Simulation summary

When Cu2ZnZrSe4 (I-42m) is calculated with HSE12, the calculated VBM–CBM gap is 2.13 eV. When monoclinic BeCu₂GeTe₂Se₂ (C2, no. 5) is calculated with HSE06, the calculated VBM–CBM gap is 0.91 eV. We ran LAK on tetragonal LuSi₂NbO₈ (I4̄m2, no. 119) and found that its calculated VBM–CBM gap is 3.30 eV. We ran HSEsol on KSc2BiO6 (R3) (at 8 GPa) and found that its calculated VBM–CBM gap is 2.84 eV. We ran r2SCAN+D4 on epsilon-InSe and found that its calculated VBM–CBM gap is 0.83 eV. Measurements on it find a band gap of 1.31 eV (4 K, near-band-edge photoluminescence peak). We ran HSE06 on orthorhombic AuAgIn₃Sn intermetallic (Pmm2, no. 25) (under 1.5 GPa) and found that its calculated VBM–CBM gap is 0.00 eV. When Ge6SiO8 (F-43m) is calculated with PBEsol+SOC, the calculated VBM–CBM gap is 2.38 eV. We ran GGA-PBEsol on Ti4CN3 (Cmmm) and found that its calculated VBM–CBM gap is 0.00 eV. We ran PBE0 on GaB2NAs2 (P3m1) (at 1.5 GPa) and found that its calculated VBM–CBM gap is 1.60 eV. When monoclinic Ag₂In₂Se₃Te (C2, no. 5) is calculated with LDA+SOC (remark: doubtful: the gap is so narrow that the bands may be crossed or inverted), the calculated VBM–CBM gap is 0.02 eV. When InAl2N3 (P-3m1) (at 12 GPa) is calculated with RS-DDH, the calculated VBM–CBM gap is 4.30 eV. When beta-MoB (+3.6% isotropic strain within the (100) plane) is calculated with HSEsol, the calculated VBM–CBM gap is 0.00 eV. Experimentally, unstrained MoB (β, Cmcm) has a band gap of 0 eV (metallic, no gap).